* orthorhombic SnCu2Ca2 [Cmmm, orthorhombic]: r2SCAN total magnetic moment per atom 0.00 μ_B/atom
* orthorhombic Zn2HgSeS2 [Cmc21, orthorhombic]: r²SCAN+rVV10 total magnetic moment per atom 0.00 μ_B/atom
* tetragonal SnGa4Sb2Se [I-42m, tetragonal]: r²SCAN+rVV10 total magnetic moment per atom 0.00 μ_B/atom
* layered antiperovskite Li7O2Br3 [I4/mmm]: r2SCAN total magnetic moment per atom 0.00 μ_B/atom
* cubic HgCu4Sm [F-43m, cubic]: r2SCAN (remark: 4f moments left out) total magnetic moment per atom 0.00 μ_B/atom
* tetragonal Rh2TbGe2 [I4/mmm, tetragonal]: r2SCAN (remark: 4f moments left out) total magnetic moment per atom 0.00 μ_B/atom [observed: saturation moment per atom = 1.76 μB (in a saturating field, 1.5 K, extraction magnetometry)]
* FeIr4Al5 [P4/mmm]: r2SCAN total magnetic moment per atom 0.00 μ_B/atom
* rhombohedral AlSiS [R-3m, rhombohedral]: r2SCAN total magnetic moment per atom 0.00 μ_B/atom
* rhombohedral Re2Ba6ON6 [R-3, rhombohedral]: r2SCAN total magnetic moment per atom 0.00 μ_B/atom
* monoclinic CdLiKO2 [C2/m, monoclinic]: r2SCAN total magnetic moment per atom 0.00 μ_B/atom
* monoclinic Li2TeS3 [P21/c, monoclinic]: r²SCAN+rVV10 total magnetic moment per atom 0.00 μ_B/atom
* tetragonal AlCu2BO4 [I-4, tetragonal]: r2SCAN total magnetic moment per atom 0.00 μ_B/atom
* Na2NiSn3O8 [R3m]: HSE06 total magnetic moment per atom 0.00 μ_B/atom
* MgB12C2 [Imma]: r²SCANh total magnetic moment per atom 0.00 μ_B/atom
* monoclinic Ni9Na5O16 [P2/m, monoclinic]: r²SCAN+U total magnetic moment per atom 0.17 μ_B/atom
* monoclinic Co3As2O8 [P21/c, monoclinic]: r²SCAN+U (remark: the magnetic order is undecided) total magnetic moment per atom 0.23 μ_B/atom
* hexagonal Fe3Hf2Si [P63/mmc, hexagonal]: r²SCAN+rVV10 total magnetic moment per atom 0.73 μ_B/atom
* orthorhombic CuSbS [Pnma, orthorhombic]: r2SCAN total magnetic moment per atom 0.00 μ_B/atom
* AlVO3 [P-1]: r²SCAN+U total magnetic moment per atom 0.00 μ_B/atom
* hexagonal Ti5As3 [P63/mcm, hexagonal]: r2SCAN (remark: the magnetic order is undecided) total magnetic moment per atom 0.18 μ_B/atom
* monoclinic Sc2YO4 [Pm, monoclinic]: r2SCAN total magnetic moment per atom 0.02 μ_B/atom
* HfPtAl [P-62m]: r2SCAN total magnetic moment per atom 0.00 μ_B/atom
* hexagonal perovskite WCr2Ba3O9: r2SCAN total magnetic moment per atom 0.00 μ_B/atom
* tetragonal PdNi2Th2 [P4/mbm, tetragonal]: r2SCAN total magnetic moment per atom 0.00 μ_B/atom
* trigonal Pb2BaCl6 [P-31m, trigonal]: r2SCAN total magnetic moment per atom 0.00 μ_B/atom
* α-Sr2CrO4 [I4/mmm]: r²SCAN+U total magnetic moment per atom 0.00 μ_B/atom
* orthorhombic Co2Ca3O7 [Cmc21, orthorhombic]: r2SCAN total magnetic moment per atom 0.00 μ_B/atom
* monoclinic RhNiLu2O6 [P21/c, monoclinic]: r²SCAN+U total magnetic moment per atom 0.10 μ_B/atom
* MnP4O12 [Pbcn]: r²SCAN+U (remark: the magnetic order is undecided) total magnetic moment per atom 0.18 μ_B/atom
* hexagonal Ir3Mn [P63/mmc, hexagonal]: r2SCAN total magnetic moment per atom 0.00 μ_B/atom
* monoclinic Al3Fe7 [C2/m, monoclinic]: r2SCAN total magnetic moment per atom 1.72 μ_B/atom
* monoclinic Rh4SiAs3 [Pm, monoclinic]: r2SCAN total magnetic moment per atom 0.00 μ_B/atom